## In2Al3As5 (space group R3m), +2% biaxial strain in the (0001) plane
DFT-PBE results
calculated minimum vertical band gap: 0.703 eV

## NbZrC2 (space group P4/nmm)
DFT-PBEsol results
remark: doubtful
average DOS within approximately ±0.2 eV of the Fermi level: 0.335 states/eV per atom

## NaLiTaNbO6 (space group R3), +1.5% biaxial strain in the (0001) plane, other dimensions held
DFT (r2SCAN) results
calculated minimum vertical band gap: 3.441 eV

## hexagonal BaVSe3, (0001) plane strained biaxially by +3%, remaining dimensions unchanged
DFT-PBE results
net magnetization: 0.17 μB per atom

## SnSiO4 (space group I-4)
optB88-vdW results
single-crystal elastic constant C33: 35.38 GPa
single-crystal elastic constant C44: 13.44 GPa
Poisson's ratio (Voigt–Reuss–Hill average): 0.330
longitudinal sound velocity vl (polycrystalline): 3.356 km/s
transverse sound velocity vt of the polycrystalline aggregate: 1.692 km/s
θD^el: 221.7 K

## Bi2SbS3 (space group P-3m1), at a pressure of 1 GPa
DFT-PBEsol results
remark: doubtful
DOS(EF): 0.506 states/eV per atom

## L12 ScPt3 (space group Pm-3m)
DFT-PBE results
formation energy from the elements: -1.04 eV/atom
observed: formation enthalpy = -380 kJ/mol

## TiPt2S3Se3 (space group P3m1)
DFT-PBEsol results
average DOS within approximately ±0.2 eV of the Fermi level: 0.183 states/eV per atom